Computed values

[HSE06+D3(BJ)] Rb6OBr4 (R-3c, No. 167), constrained to the Cs6OBr4 lattice: theoretical band gap = 2.57 eV
[PBE] ordered Sn0.2Si0.8C (R3m, No. 160), ε_biax = +1.2% in the (10-10) plane: theoretical band gap = 1.00 eV
[HSE06@PBE] SnZnO2 (P4mm, No. 99), at 2 GPa: theoretical band gap = 1.77 eV
[HSE06@PBE] Ca4P2O (I4/mmm): theoretical band gap = 2.24 eV
[PBE+D3(BJ)] trigonal Se (P3221), -1% biaxial strain in the (0001) plane: theoretical band gap = 0.36 eV; vs experiment: unstrained Se (hexagonal selenium, P3121): band gap = 1.8 eV (quoted experimental value)
[HSE06] TiSi (F-43m) (remark: doubtful: the step to a band edge, which was taken from another method's bands, may not hold here): theoretical band gap = 0.68 eV; vs experiment: TiSi (Pnma): band gap = 0 eV (metallic, no gap)
[GLLB-SC] Zr3Si3N8 (P-6), on the lattice of Ti3Si3N8: theoretical band gap = 2.90 eV
[PBE+D3(BJ)] In4SbN3 (P-43m, No. 215): theoretical band gap = 0.00 eV
[HSE06@PBE] wurtzite CdTe: theoretical band gap = 1.50 eV; vs experiment: CdTe (P63mc): band gap = 1.47 eV (film, UV-Vis absorption)
[PBEsol+D3] LiSbO2 (Pmma, No. 51), ε_biax = +3% in the (001) plane: theoretical band gap = 1.37 eV
[HSE06@PBE] AgInPCl (P3m1), +3% biaxial strain in the (10-10) plane: theoretical band gap = 1.25 eV
[PW91] HfTaN2 (P-6m2, No. 187), at 2 GPa: theoretical band gap = 0.00 eV
[SCAN] Ta (Im-3m, No. 229), at 4.5 GPa: theoretical band gap = 0.00 eV; vs experiment: Ta (Im-3m) at ambient pressure: band gap = 0 eV (a metal, no gap)
[HSEsol] PbTiO3 (P4mm, No. 99): theoretical band gap = 2.85 eV
[HSE06@PBE] ordered InGa0.5Al0.5S3 (R3, No. 146): theoretical band gap = 1.93 eV
[PBE+D3(BJ)] InSbSeTe2 (P2_1/m, No. 11): theoretical band gap = 0.00 eV
[HSE06@PBE] ordered SnS1.5Se0.5 (Ima2, No. 46): theoretical band gap = 1.44 eV
[PBE] Rb2PbSnI6 (P4/mmm, No. 123): theoretical band gap = 0.84 eV
[LDA] BiOF (R-3m, No. 166), ε_biax = -1.2% in the (0001) plane: theoretical band gap = 2.85 eV; vs experiment: unstrained BiOF (P4/nmm): band gap = 3.4 eV
[GLLB-SC] MgTiGeO5 (Amm2, No. 38): theoretical band gap = 4.92 eV
[PBE] MnNiP2S6 (C2, No. 5), ε_biax = +2.4% in the (001) plane: theoretical band gap = 0.37 eV
[HSEsol] Au6CdZrSe6 (R3): theoretical band gap = 1.12 eV
[SCAN] Ti2VCN2 (P-3m1, No. 164) (remark: doubtful): theoretical band gap = 0.00 eV
[PBEsol+U] Pb2SnTiO6 (Fm-3m, No. 225): theoretical band gap = 2.57 eV